rhombohedral Al1 As1 Se1 Zn1 (R3m) by HSEsol -> computed smallest direct gap 2.292 eV
RuTeSe (Pmn21) by PBEsol -> atomic volume 20.2 Å^3/atom
tetragonal RhAg2 intermetallic (I4/mmm) by PBEsol -> net spin moment 0.10 Bohr magnetons per atom
tetragonal niobium arsenide Nb2As (I4/mmm) by HISS -> electronic density of states near the Fermi level (within about 0.2 eV) 0.467 states/eV per atom
orthorhombic CoAu2CuSn2 intermetallic (Immm) by AM05 (remark: not the ground state) -> electronic density of states near the Fermi level (within about 0.2 eV) 0.644 states/eV per atom, degree of spin polarisation around EF -34.13 %, highest spin moment of any atom 0.857 Bohr magnetons
hexagonal As1 C2 Ga1 W4 (P-6m2) by PBEsol -> minimum optical phonon frequency ω_min at the Γ point (imaginary modes negative) 35.99 cm⁻¹
rhombohedral Cd4 Mg1 Se1 Te4 (R3m) by HSE06 -> mass per unit volume 5.239 g/cm^3, average nearest-neighbour interatomic distance 2.774 Å, lattice parameter along the a axis 4.569 Å, unit-cell edge length c 55.92 Å, average nearest-neighbor distance at the 4-coordinate Mg site 2.794 Å
tetragonal Ta3Cr intermetallic (P4/mmm), (100)-plane biaxial strain: +1% by PBEsol -> computed electronic band gap 0.00 eV
C15 TaCr2 by N12-SX -> computed electronic band gap 0.00 eV
Cu2HgSiSe4 (I-42m), -1.5% biaxial strain in the (001) plane by HSE06 -> perpendicular strain ε⊥ along the (001) normal 1.917 %
ScCo2Sn (Fm-3m), -1.5% biaxial strain in the (001) plane by r2SCAN+rVV10 -> electronic density of states near the Fermi level (within about 0.2 eV) 0.384 states/eV per atom, Fermi-surface average of vF 4.512 10⁵ m/s, degree of spin polarisation around EF 41.07 %, highest spin moment of any atom 0.852 Bohr magnetons, strain energy Es 5.306 meV atom⁻¹, average in-plane stress (tensile positive) -4.003 GPa; vs measured: unstrained ScCo2Sn (Fm-3m): ordered moment 0.55 μB (for Co, magnetization at 5 K)
tetragonal Zr8LiPdAg2 intermetallic (I4/mmm) by SCAN -> electronic density of states near the Fermi level (within about 0.4 eV) 0.685 states/eV per atom
trigonal tantalum niobium nitride TaNb2N3 (P31m), lattice parameters set to TaW2N3 values by HSE06 -> electronic density of states near the Fermi level (within about 0.4 eV) 0.207 states/eV per atom
Ca2ScAuO6 (Fm-3m) by vdW-DF3-opt1 -> atomic volume 12.5 Å^3/atom
rhombohedral magnesium zinc indium oxide MgZnIn4O8 (R3m) by PET-MAD-S 1.6 (machine-learned potential) -> isotropic shear modulus μ (Hill approximation) 59.58 GPa, Young's modulus (Voigt–Reuss–Hill average) 158.5 GPa, elastic tensor component C11 256.3 GPa, elastic tensor component C12 121.5 GPa, elastic tensor component C13 104.6 GPa, elastic tensor component C33 232.3 GPa
orthorhombic barium calcium molybdenum oxide BaCaMo4O8 (Amm2), under uniaxial strain of +3.6% in the [001] direction by r2SCAN+SOC -> atomic volume 12.0 Å^3/atom
SrSnS2 (R-3m) by r2SCAN (remark: without LO-TO splitting) -> highest phonon wavenumber at q = 0 (without LO–TO splitting) 243 cm⁻¹
cubic strontium scandium ruthenium oxide Sr2ScRuO6 (Fm-3m), lattice parameters set to Ba2ScRuO6 values by rMS-RPBEl -> net spin moment 0.30 Bohr magnetons per atom
tetragonal titanium niobium silicide TiNbSi (I4mm) by PBEsol -> minimum optical phonon frequency ω_min at the Γ point (imaginary modes negative) 228.2 cm⁻¹, ρph(300 K) in the ab plane 47.53 micro-ohm cm, phonon resistivity ρph parallel to c at T = 300 K 28.25 micro-ohm cm, electron-phonon coupling strength λ 0.488, electron mean free path (EMFP) at 300 K 3.248 nm
Y3AuZn2 (P4/mmm) by r2SCAN -> formation energy per atom -0.59 eV atom⁻¹
CaCu (Cmcm) by HSE06 (remark: without LO-TO splitting) -> highest phonon wavenumber at q = 0 (without LO–TO splitting) 191 cm⁻¹
orthorhombic Cr2Mn intermetallic (Cmcm), (010)-plane biaxial strain: +0.8% by PBEsol -> minimum optical phonon frequency ω_min at the Γ point (imaginary modes negative) 124.1 cm⁻¹
ScNi4Zn (F-43m) by HISS -> computed electronic band gap 0.00 eV
Heusler TiCo2Al (Fm-3m), (001)-plane biaxial strain: +2.4% by EAM (force field) (remark: without LO-TO splitting) -> highest phonon wavenumber at q = 0 (without LO–TO splitting) 293 cm⁻¹